Simulation summary

compound  space group  system  theory  remark  result  experimental value
RbAuTe  P6_3/mmc, No. 194  -  PBEsol  -  mass density 6.894 g/cm^3; average nearest-neighbour interatomic distance 3.053 Å; lattice constant a 4.685 Å; c-axis length 10.39 Å; ⟨dNN⟩ (Rb site, 12-fold coordination) 3.750 Å  a = 4.681, c = 10.375 Å (diffraction)
SrCu2Si2  I4/mmm, No. 139  -  PBEsol  -  bulk modulus K 95 GPa  -
AgTaW2  Cmm2, No. 35  -  PET-OMat-S (machine-learned potential)  -  formation energy from the elements 0.2 eV atom⁻¹  -
white tin (tin)  -  at 4.5 GPa  PBEsol  without LO-TO splitting  highest-frequency Γ mode without LO–TO splitting 153 1/cm  Sn (beta-Sn, body-centred tetragonal, I41/amd) at ambient pressure: highest zone-centre phonon 125.1 cm⁻¹ (300 K, Raman scattering)
In2AlN3  I-4m2, No. 119  -  PBEsol  -  computed band-gap energy 0.5 eV  -
rhombohedral KNbO3  R3m  -  WC  -  me* 0.65 m_0  -
zinc blende cadmium selenide  F-43m, No. 216  -1.6% biaxial strain in the (001) plane  PBEsol  -  bulk modulus K 54 GPa  unstrained CdSe (P63mc): bulk modulus 53 GPa
AgSbTe2 (silver antimony telluride)  R-3m, No. 166  -  PET-OMAD-S (machine-learned potential)  -  second-order elastic constant C44 30.61 GPa; Poisson's ratio (Voigt–Reuss–Hill average) 0.323; longitudinal sound speed in the polycrystalline material 3.325 km/s; transverse elastic wave velocity in the polycrystal 1.701 km/s; Debye temperature from elastic wave velocities 189.2 K  AgSbTe2 (alloy, Fm-3m): longitudinal speed of sound 2.758 km/s (97% dense, ultrasonic pulse-echo), transverse speed of sound 1.629 km/s (97% dense, ultrasonic pulse-echo)